- MgTe, slab model of the (001) surface, around 12 Å in thickness: r2SCAN+SOC calculated E_g 1.05 eV
- tetragonal Li₄SrN₂ (110) (I4₁/amd), t_film = 4.0 Å: WC calculated E_g 0.00 eV
- monoclinic GeSi₂N₄ (Cc): RPBE calculated E_g 3.58 eV
- CdI2-type MgBr₂: HSE06 calculated E_g 5.58 eV [expt.: band gap 8.2 eV]
- perovskite MgGeO₃ (100), t_film = 7.7 Å: HSE06@PBE calculated E_g 3.67 eV [expt.: bulk MgGeO3 (Pbca): optical gap 5.68 eV (polycrystal, 295 K, diffuse reflectance)]
- hexagonal Laves phase TaCr₂ (10-10), t_film = 4.2 Å: r2SCAN (remark: doubtful) calculated E_g 0.00 eV
- KCo2In9 (P6/mmm): PBE calculated E_g 0.00 eV
- TaWMo2Si8 (Cmm2): revPBE calculated E_g 0.00 eV
- orthorhombic ordered Sn₀.₅Ge₀.₅O₂ (010) (P2₁2₁2), t_film = 5.1 Å: HSE06@PBE calculated E_g 2.24 eV
- orthorhombic PdNiSi₂ (010) (Pmc2₁), t_film = 5.9 Å: LDA calculated E_g 0.00 eV
- trigonal WSSe (P3m1): HSE06@PBE calculated E_g 0.89 eV [expt.: WSSe (P3m1): optical gap 1.89 eV (film, 1 layer, 4 K, reflectance contrast and photoluminescence)]
- Hf2Au, (001) film, about 12 Å thick: PBE calculated E_g 0.00 eV
- monoclinic TiMo₅ (100) (P2/m), t_film = 11.0 Å: PBE calculated E_g 0.00 eV
- monoclinic ordered W₀.₅Mo₀.₅Se₂ (Cc), 2D form, N = 2 layers: HSE06@PBE calculated E_g 1.71 eV [expt.: W0.5Mo0.5Se2 (monolayer, P63/mmc): optical gap 1.65 eV (monolayer, 12 K, photoluminescence)]
- triclinic ordered Ga₀.₅Al₁.₅BAs₃ (P1): PBEsol calculated E_g 0.59 eV
- trigonal Cd₂AsCl (P3m1): PBEsol calculated E_g 0.00 eV
- monoclinic Hf₂Al₃NbC₆ (C2): optB88-vdW calculated E_g 0.00 eV
- monoclinic Ag₂CO₃: HSE06@PBE calculated E_g 1.80 eV [expt.: band gap 2.5 eV (monoclinic)]
- monoclinic Li₂ScAg₂ (110) (C2/m), t_film = 10.4 Å: PBE calculated E_g 0.00 eV
- CaPbB4C4 (I422), (100) surface, 8.1 Å film: HSE06@PBE calculated E_g 0.84 eV
- trigonal HgSnN₂ (11-20) (P3m1), t_film = 5.3 Å: PBEsol calculated E_g 0.28 eV
- Si2N2O, (110) film, about 9 Å thick, with Sb for the outermost N: LDA calculated E_g 0.62 eV
- hübnerite (MnWO₄), (001)-oriented surface, t_film = 5.0 Å: r2SCAN calculated E_g 2.51 eV
- orthorhombic YCoNi₄ (Cmmm): PBE calculated E_g 0.00 eV
- rhombohedral ordered Na₀.₅Li₀.₅NbO₃ (R3): HSE06 calculated E_g 5.44 eV
- cubic Si (001) (Ia-3), film thickness: 10.0 Å, termination: H: r2SCAN calculated E_g 0.64 eV [expt.: bulk Si (BC8, Ia-3): band gap 0.03 eV (direct)]
- CuPt-type In₀.₅Ga₀.₅P (11-20), t_film = 8.1 Å: PBE0@PBE calculated E_g 2.72 eV [expt.: bulk In0.5Ga0.5P (CuPt-ordered, R3m): band gap 1.8 eV (298 K, approximate, spontaneously ordered sample)]
- trigonal AlBNP (P3m1): PBE calculated E_g 1.30 eV
- C (Fd-3m): PBEsol calculated E_g 4.02 eV [expt.: band gap 5.47 eV (diamond)]
- rhombohedral Sc₂CSe (11-20) (R-3m), t_film = 5.3 Å: PBE (remark: doubtful: the gap is so narrow that the bands may be crossed or inverted) calculated E_g 0.04 eV
- tetragonal GeS2 (I-42d): HSE06@PBE calculated E_g 3.41 eV [expt.: GeS2 (phase not stated): band gap 3.4 eV]
- TaGa₃, slab model of the (100) surface, thickness ≈ 10 Å, Pd substituted for the outermost Ga: PBEsol calculated E_g 0.00 eV